Calculations on ZrGeO<sub>3</sub> [R-3, No. 148] with r2SCAN+rVV10 yield a volume per atom of 15.6 A^3/atom.

Calculations on GaZnSbTe [R3m, No. 160] with r2SCAN+rVV10 yield a volume per atom of 28.3 A^3/atom.

Calculations on Ti<sub>15</sub>PbO<sub>32</sub> [P-4m2, No. 115] with r2SCANh yield a volume per atom of 11.6 A^3/atom.

With HSE06, we obtain for TaLi<sub>7</sub>O<sub>6</sub> [R3, No. 146] a volume per atom of 9.1 A^3/atom.

With r²SCAN, we obtain for CuCo<sub>4</sub>Ti<sub>3</sub> [R-3m, No. 166] a volume per atom of 12.5 A^3/atom.

With r²SCAN, we obtain for phosphorus(V) oxide [I-43m, No. 217] (spin polarisation off) a volume per atom of 17.3 A^3/atom. In experiments on P4O10 (Pnma), the volume is 11.69 Å³/atom (diffraction).

With r²SCAN, we obtain for Ca<sub>2</sub>Li<sub>3</sub> [Fdd2, No. 43] a volume per atom of 30.0 A^3/atom.

Calculations on TiRh<sub>15</sub>Ni<sub>8</sub>O<sub>32</sub> [Cm, No. 8] with r2SCAN+U yield a volume per atom of 11.0 A^3/atom.

With r2SCAN+rVV10, we obtain for Nb<sub>2</sub>Y<sub>5</sub>O<sub>12</sub> [C2/m, No. 12] a volume per atom of 13.3 A^3/atom.

Calculations on SrAu5In [I-4m2] with r²SCAN yield a volume per atom of 20.8 A^3/atom.

Calculations on CuDyBaTe<sub>3</sub> [Cmcm, No. 63] with r2SCAN+rVV10 yield a volume per atom of 30.9 A^3/atom.

Calculations on Bi<sub>4</sub>Mg<sub>3</sub>Sb<sub>2</sub> [P-1, No. 2] with r2SCAN+rVV10 yield a volume per atom of 29.4 A^3/atom.

With r²SCAN, we obtain for ScNbNi2Sn2 [I-42d] a volume per atom of 18.2 A^3/atom.

With r²SCAN, we obtain for Hf<sub>4</sub>TbN<sub>6</sub> [Cmcm, No. 63] a volume per atom of 12.4 A^3/atom.

With r2SCAN+rVV10, we obtain for InYS<sub>2</sub> [R-3m, No. 166] a volume per atom of 25.3 A^3/atom.

With PBEsol, we obtain for Pd<sub>4</sub>Ge [P-1, No. 2] a volume per atom of 14.6 A^3/atom.